Computed values

Task: estimate the DFT-r2SCAN result for β-potassium carbonate (+0.5% uniaxial strain along [010]).
Answer: volume per atom 15.5 Å3/atom
In the lab, unstrained K2CO3 (P21/c) shows a volume of 15.71 Å³/atom (diffraction).

Task: estimate the DFT-PBEsol result for SrMg$_{2}$Al$_{2}$ [Cm].
Answer: volume per atom 25.4 Å3/atom